DFT results

When unstrained BaSnO3 (Pm-3m) is measured, the volume is 13.87 Å³/atom (diffraction). PBE+rVV10L predicts that cubic barium tin oxide [Pm-3m, no. 221] (under uniaxial strain of -0.75% in the [110] direction) has a volume of 14.5 Å³/atom.
PET-MAD-S 1.6 (machine-learned potential) gives rhombohedral RuNiGe<sub>4</sub> [R-3m, no. 166] (under uniaxial strain of +2% in the [11-20] direction) a volume of 16.1 Å³/atom.
GGA-PBEsol predicts that orthorhombic SnGe<sub>2</sub>SiO<sub>8</sub> [Cmm2, no. 35] has a volume of 9.7 Å³/atom.
Experimentally, unstrained HfSiO4 (I41/amd) has a volume of 10.73 Å³/atom (diffraction). r2SCAN+D3(BJ)-ATM gives hexagonal hafnium orthosilicate [P-6m2, no. 187] (biaxial ε<sub>∥</sub> = -2%, (10-10) plane) a volume of 22.5 Å³/atom.